Within r2SCAN meta-GGA, Ca3MgSe4 (Pm-3m, No. 221) is found to have a density of 3.829 g/cm³, a mean distance to the nearest neighbour of 2.922 Å, a lattice constant a of 5.845 Å, a mean distance from Mg to its 6 nearest neighbours of 2.922 Å and a mean distance from Ca to its 6 nearest neighbours of 2.922 Å. Within DFT (PBEsol), Mg2Pd3Sb (P-3m1, No. 164) (under biaxial strain of +2.4% in the (0001) plane) is found to have a lowest optical phonon at the zone centre (negative if imaginary) of 58.39 cm⁻¹. As measured, CuAlO2 (R-3m) has a volume of 10.04 Å³/atom (diffraction). Within PET-OMAD-S (machine-learned potential), delafossite cuprous aluminate (R-3m, No. 166) is found to have a volume of 9.9 Å³/atom. Within DFT (PBEsol), Zr3VIn2C2 (P3m1, No. 156) is found to have a bulk modulus of 133 GPa. Sn2Ge5Si (P3m1) (+1.5% uniaxial strain along [0001]) was studied in HSE06 hybrid DFT, where its calculated band gap equals 0.00 eV. Mg2Zn4Se4STe (P1, No. 1) was studied in r²SCAN+D3(BJ)-ATM (remark: doubtful: it includes the strain energy of another functional's geometry), where its formation energy equals -1.01 eV/atom. CaZn2SeO6 (R3, No. 146) was studied in DD-r²SCANH, where its calculated smallest direct gap equals 4.822 eV. Experimentally, Mn3Sn (P63/mmc) has a volume of 15.77 Å³/atom (diffraction). Within MACE-MPA-0 (machine-learned potential), Mn3Sn (Fm-3m, No. 225) (remark: not the ground state) is found to have a volume of 14.2 Å³/atom. Within rMGGAC, ordered K0.5Li1.5O (Pn-3m, No. 224) (remark: doubtful) is found to have a hole mass (harmonic mean over directions) of 5.169 m_e. Within HISS+SOC, Sr2Hf3O8 (C2/m, No. 12) is found to have a calculated band gap of 6.78 eV. Si3C (Imm2, No. 44) (under biaxial strain of -3% in the (001) plane) was studied in Tersoff (force field), where its lowest optical phonon at the zone centre (negative if imaginary) equals 171.0 cm⁻¹. Within N12, zinc-blende GaSb (F-43m) (+2.4% shear strain between [001] and [110]) is found to have a lowest optical phonon at the zone centre (negative if imaginary) of 215.7 cm⁻¹. Rb4AuBr3 (Cmmm, No. 65) was studied in MACE-MPA-0 (machine-learned potential), where its volume equals 42.3 Å³/atom. Sc4Se3SCl4 (Fmm2, No. 42) (under biaxial strain of -1% in the (001) plane) was studied in TASK, where its calculated smallest direct gap equals 2.423 eV. Within PET-OMat-S (machine-learned potential), Ge3C (R3m, No. 160) is found to have a bulk modulus of 82 GPa. EuInAlGe2 (P3m1, No. 156) was studied in DFT (PBEsol), where its formation energy equals -0.39 eV/atom.